Computed values

Calculations on CaMgCl4 in C2/m with PET-OMAD-S+D3(BJ) (machine-learned potential) yield an enthalpy of formation of -2.26 eV atom⁻¹. With revPBE, we obtain for ordered Ga0.875Al0.125P in P3m1 ((0001)-plane biaxial strain: -3%, cell clamped out of plane) a hole effective mass (harmonic mean over directions) of 0.286 m0, a strain energy Es of 25.32 meV per atom and an average in-plane normal stress (+ tensile, − compressive) of -6.639 GPa. With rVV10, we obtain for BrI2PbRb in P4/mmm (P = 2 GPa) a hole effective mass (harmonic mean over directions) of 0.111 m0. Calculations on an atomically thin sheet of WS2 (tungsten(IV) sulfide) (ε_biax = +0.8% in plane) with r2SCAN yield a strain energy Es of 2.080 meV per atom and a mean in-plane stress (σxx + σyy)/2 (negative in compression) of 1.486 N/m. With PET-OMat-S+D3(BJ) (machine-learned potential), we obtain for Sb2Te3Y4 in P-43m a mean atomic volume of 39.1 A^3/atom. Calculations on WO2Cl2 (tungstyl chloride) in Pmc21 with PBEsol (remark: doubtful) yield a hole effective mass (harmonic mean over directions) of 1.754 m0. Measurements on unstrained CoSe2 (pyrite, Pa-3) find a band gap of 0 eV (a metal, no gap). Calculations on CoSe2 (cobalt diselenide) in Pa-3 (fixed CoTe2 cell) with PBEsol yield a theoretical Eg of 0.00 eV. With PBE, we obtain for ordered Ba0.5Sr0.5TiO3 in P4/mmm a mean atomic volume of 12.7 A^3/atom. With PBE, we obtain for C2GaV in P3m1 ((0001) biaxial strain, ε = +1%) a strain perpendicular to the (0001) plane of -0.847 %. Experimentally, unstrained C (diamond, Fd-3m) has a band gap of 5.47 eV (300 K). With GW (G0W0@PBE), we obtain for cubic diamond (carbon) ((001) biaxial strain, ε = -0.5%) a theoretical Eg of 5.53 eV. Calculations on VSnPtSe6 in P3m1 with r2SCAN yield a magnetic moment per atom of 0.14 μB/atom. Calculations on GeS2 (germanium disulphide) in I-42d (+3% strain along the [110] axis, no transverse cell relaxation) with LDA yield a theoretical direct gap Eg,dir of 2.403 eV. Calculations on Hf2Nb2VN5 in I4/mmm with PW91 yield a magnetic moment per atom of 0.12 μB/atom. With RPBE, we obtain for zinc-blende AlP in F-43m (+3.38% shear strain between [110] and [001]) a lowest q = 0 optical phonon frequency ν_opt (minus sign if imaginary) of 415.2 cm^-1. Calculations on K2PbSnIBr5 in Pmmm with vdW-DF-C09 yield a theoretical direct gap Eg,dir of 0.642 eV. Calculations on Si4TaZr in F222 (+3% strain along the [001] axis, no transverse cell relaxation) with PBEsol yield a D(E) averaged from about 0.2 eV below to about 0.2 eV above EF of 0.252 states/eV per atom, a strain energy Es of 16.09 meV per atom and a σ (uniaxial, tension positive) of 10.99 GPa. Calculations on CuPt-ordered Al0.5Ga0.5As with PBE (remark: without LO-TO splitting) yield a top zone-centre optical mode of 348 cm^-1. In experiments on InSb (sphalerite, F-43m), the band gap is 0.17 eV (300 K, direct). Calculations on wurtzite indium monoantimonide with B3LYP (remark: doubtful: the run may have ended in a false, metastable or unconverged electronic or spin state) yield a theoretical direct gap Eg,dir of 0.472 eV. With GFN1-xTB (tight binding), we obtain for ordered Ge0.2Si0.8 in R3m (+3% uniaxial strain parallel to [11-20]) a theoretical direct gap Eg,dir of 0.935 eV. Calculations on YNbO4 (yttrium orthoniobate) in P21 ((001) biaxial strain, ε = -2%) with PET-OMat-S (machine-learned potential) yield a strain energy Es of 9.544 meV per atom and an average in-plane normal stress (+ tensile, − compressive) of -6.229 GPa. With PBEsol, we obtain for B3Pd4 in C2/c a theoretical Eg of 0.00 eV. When MnB2 (P6/mmm) is measured, the ordered moment is 2.6 μB (powder, for Mn, neutron diffraction). Calculations on MnB2 in P6/mmm with r2SCAN+rVV10 yield a D(E) averaged from about 0.4 eV below to about 0.4 eV above EF of 0.140 states/eV per atom and a maximum local spin moment of 3.019 μB. Calculations on ordered PbZr0.5Ti0.5O3 in P4/mmm with mBJ (remark: doubtful) yield a conduction-band effective mass of 0.96 m0. Calculations on antifluorite dimagnesium stannide with PBEsol yield a D(E) averaged from about 0.2 eV below to about 0.2 eV above EF of 0.088 states/eV per atom. With PBE, we obtain for MgPbSeTe in R3m (remark: without LO-TO splitting) a top zone-centre optical mode of 193 cm^-1. Calculations on BiKLi6O6 in R-3m with PBE yield a hole effective mass (harmonic mean over directions) of 1.727 m0. When InN (F-43m) is measured, the highest zone-centre phonon is 457 cm⁻¹ (film, Raman scattering). With GFN1-xTB (tight binding), we obtain for B1 indium mononitride (remark: without LO-TO splitting) a top zone-centre optical mode of 255 cm^-1. With PBEsol, we obtain for L12 InMg3 a D(E) averaged from about 0.2 eV below to about 0.2 eV above EF of 0.399 states/eV per atom, a Fermi-surface average of vF of 10.42 10⁵ m/s, an arithmetic mean of the Voigt and Reuss shear moduli of 20.79 GPa, an E_VRH of 53.71 GPa, an elastic constant C11 of 68.76 GPa and an elastic constant C12 of 30.07 GPa. Calculations on C2Fe2Tm in Fddd with PBE yield an enthalpy of formation of -0.29 eV atom⁻¹. With r2SCAN, we obtain for cubic perovskite calcium hafnium oxide in Pm-3m a conduction-band effective mass of 0.51 m0. Measurements on AlSb (F-43m) find a volume of 28.86 Å³/atom (diffraction). Calculations on AlSb (aluminium antimonide) with PET-OMat-S (machine-learned potential) yield a mean atomic volume of 30.2 A^3/atom. With PW91, we obtain for ordered Ge0.5Si2.5N4 in I-4 an enthalpy of formation of -0.95 eV atom⁻¹.